When ZrPtSe4 (P-3m1, No. 164) (biaxial ε_∥ = -0.8%, (0001) plane) is calculated with PBE+D3(BJ), the calculated band gap is 0.0 eV. We ran DFT-PBEsol on IrTe2 (C2/m, No. 12) (biaxial ε_∥ = +1%, (001) plane) and found that its calculated band gap is 0.0 eV. Experimentally, unstrained IrTe2 (C2/m) has a band gap of 0 eV (a metal, no gap). When ordered InSe0.5S0.5 (P-3m1, No. 164) (P3m1-ordered, unlike-pair fraction 0%) is calculated with PBEsol0, the calculated band gap is 1.8 eV. When Al2B2N3As (R3m, No. 160) (at 3 GPa) is calculated with r2SCAN+D4, the calculated band gap is 0.0 eV.